First-principles data

We ran PBEsol on the Co-Pd compound CoPd5 [No. 187] (+1.6% (0001) biaxial strain) and found that its volume is 14.3 Å³ per atom.
When InAl4NAs4 [No. 160] is calculated with PET-OMat-S (machine-learned potential), the elastic constant C11 is -415.2 GPa, the elastic constant C12 is 569.6 GPa, the elastic constant C13 is 40.95 GPa, the elastic constant C33 is 153.8 GPa and the elastic constant C44 is -12.57 GPa.
We ran PET-OMat-S (machine-learned potential) on La2AlSi [Amm2] (-4.5% biaxial strain in the (010) plane) and found that its volume is 25.9 Å³ per atom.
We ran HSE06 on niobium molybdenum silicide (Nb2MoSi2) [No. 127] and found that its formation energy is -0.65 eV per atom.
We ran PBEsol on the La-Ag-Zn compound LaAgZn2 [No. 225] (same cell size and shape as ZrAgZn2) and found that its reflectance at 589 nm is 57.46 %, its refractive index at 589 nm is 3.233, its extinction coefficient at 589 nm is 3.533, its refractive index at 193 nm is 2.045 and its extinction coefficient at 193 nm is 2.225.
When mercury telluride (HgTe) [No. 194] is calculated with PET-OMAD-S (machine-learned potential) (remark: doubtful: it relaxed to a cell whose proportions differ from the given one's by over 8%), the volume is 32.9 Å³ per atom. Measurements on HgTe (F-43m) find a volume of 33.50 Å³/atom (diffraction).
We ran AM05 on KNaSrCaI6 [No. 146] and found that its computed smallest direct gap is 4.000 eV.
When MoSeTe [Cm] is calculated with r2SCAN+rVV10, the electron effective mass is 0.79 electron masses.
When Pt5Au [P4/mmm] is calculated with LDA, the formation energy is 0.02 eV per atom.
We ran HSE06 on silver magnesium fluoride (Ag3Mg2F7) [No. 139] (at a pressure of 16 GPa) and found that its computed band gap is 3.59 eV.
When MgTiS3 [C2/c] is calculated with MACE-MPA-0 (machine-learned potential), the shear modulus (Hill average) is 17.43 GPa, the Young's modulus (Hill average) is 46.41 GPa, the Poisson's ratio (Hill average) is 0.332, the longitudinal speed of sound in a polycrystal is 5.214 km/s, the transverse speed of sound in a polycrystal is 2.618 km/s and the elastic Debye temperature is 312.0 K.
When C52H46O4 [No. 2] is calculated with rev-vdW-DF2, the computed smallest direct gap is 1.875 eV.
We ran PBEsol on Pd2AuCoSn4 [P-3m1] and found that its bulk modulus is 118 GPa.
When scandium chromium aluminum oxide (ScCr2AlO6) [No. 146] (uniaxial strain ∥ [0001]: -0.8%) is calculated with PBEsol, the computed band gap is 1.49 eV.
When Hf4TiSe5Te5 [No. 156] (uniaxial strain ∥ [1-100]: +1.5%) is calculated with r2SCAN+rVV10, the mean transverse strain is -0.282 %.
We ran PBEsol on uranium silicide (USi3) [No. 221] (+1% (001) biaxial strain) and found that its lowest optical phonon at the zone centre (negative if imaginary) is 180.5 cm⁻¹.